DFT results

According to PBEsol, the point defect P_In^0 (next to 1 As and 3 P) in In3P2As in Imm2 (supercell of 30 atoms) has a mean outward shift of the defect site's first shell of neighbours of -0.123 Å and a largest shift of a host atom of 0.184 Å.
According to r2SCAN, a neutral Ba vacancy in Ba2ZrTiO6 in Fm-3m (30-atom cell) has a largest spin moment on one atom of 0.183 μB.
At the PBEsol level, Li2MnCoAs2 (001) in P-4m2 (film thickness 18.7 Å) (remark: doubtful) shows a magnetic moment of 0.2 μB per atom.
According to PBEsol, the point defect Ge_Al (next to 8 Al, 1 Nb and 3 Ta) in TaNbAl6 in C2/m (1 out of 18) has a lattice constant a of 9.335 Å, a lattice constant b of 3.831 Å, a lattice constant c of 7.669 Å, a mean distance from the doped site to its 12 nearest neighbours of 2.825 Å and a change in volume per atom of -0.211 %.
At the PET-MAD-S 1.6 (machine-learned potential) level, the point defect Zr_Nb in WC-type niobium(III) nitride (1 out of 18) shows a substitution energy of -0.8 eV.
According to r2SCAN, Ge2SSe in Pmn21 (remark: doubtful: it includes the strain energy of another functional's geometry) has a formation energy of -0.2 eV per atom.
According to PBE, the point defect v_C^0 (site 4 of 5) in Ta2Nb2TiC5 in Cm (supercell of 30 atoms) has a mean outward shift of the defect site's first shell of neighbours of 0.080 Å and a largest shift of a host atom of 0.086 Å.
At the r2SCAN level, the point defect v_Li^0 in dilithium metasilicate in Cmc21 (48-atom cell, μ_i = μ_i(pure element)) shows a formation energy of 5.7 eV.
At the PBE level, a sheet of AlIn2Se2S shows a formation energy of -0.6 eV per atom.
At the PBE level, Ge4Si (100) in C2/m (17.4-Å-thick slab passivated with hydrogen) shows a surface energy relative to the bulk and H2 molecules of 0.425 J/m².
According to r2SCAN+rVV10, NbV2SnO8 in Immm (remark: doubtful: it includes the strain energy of another functional's geometry) has an energy of mixing from VSnO4 and NbVO4 in the Cmmm structure of 14.48 meV/atom.
According to r2SCAN, a neutral Mg vacancy (site 1 of 2) in Mg6SeSTe4 in C2/m (36-atom cell, from the pure elements) (remark: doubtful: it includes the strain energy of another functional's geometry) has a formation energy of 3.1 eV.
At the MACE-MPA-0 (machine-learned potential) level, Sc2AlInN4 in P2/m shows a shear modulus (Hill average) of 117.9 GPa, a Young's modulus (Hill average) of 296.0 GPa, a highest zone-centre vibration of the computed cell of 617.6 cm⁻¹ and an energy of mixing from Sc3InN4 and Al3InN4 in the R-3m structure of 54.70 meV/atom.
At the GW (G0W0@PBE) level, Ca3AsBr3 in Pm-3m shows a calculated band gap of 3.2 eV.
At the HSE06 level, HfTiO4 in Pmn21 shows a calculated band gap of 5.0 eV. Experimentally, HfTiO4 (orthorhombic, Pbcn) has an optical gap of 3.42 eV (film, annealed, indirect allowed transition, XPS Hf:Ti 0.38:0.62, optical absorption).
At the SevenNet-l3i5 (machine-learned potential) level, YLuSi2O7 in C2 shows an elastic Debye temperature of 498.8 K.
At the LDA level, the (10-11) surface of GeSb2Te4 in R-3m (3.7 Å film) shows a work function of 5.0 eV.
According to PBE, rock-salt barium monotelluride has a volume of 44 Å³ per atom. In the lab, it shows a volume of 42.62 Å³/atom (diffraction).
According to PBEsol, Cd2SSe in P3m1 has a lattice constant a of 4.217 Å and a lattice constant c of 13.76 Å.
At the r2SCAN level, 3C-aluminium nitride (110) (film thickness 9.3 Å) shows a calculated band gap of 3.2 eV. In the lab, bulk AlN (zincblende, F-43m) shows a band gap of 5.34 eV.
At the PBE level, the point defect Cd_Al (site 1 of 2) in Ga3AlAs4 in Cm (1 out of 4) (remark: doubtful: it includes the strain energy of another functional's geometry) shows a substitution energy of 1.3 eV.
At the PBEsol level, GeSiCSn (11-20) in R3m (film thickness 7.4 Å) shows a mean distance to the nearest neighbour of 2.048 Å, a distance between the film's outermost nuclei of 6.745 Å and a shortest distance between two atoms of 1.789 Å.
At the PBE level, RuB2-type osmium diboride (100) (film thickness 5.8 Å) shows a surface energy of 2.4 J/m².
According to PBEsol, the (001) surface of TiO2 in Pnma (9.0 Å film) has an electron affinity of 4.0 eV. As measured, TiO2 (phase not stated) has an electron affinity of 4.2 eV (approximate, solar cell photoanode).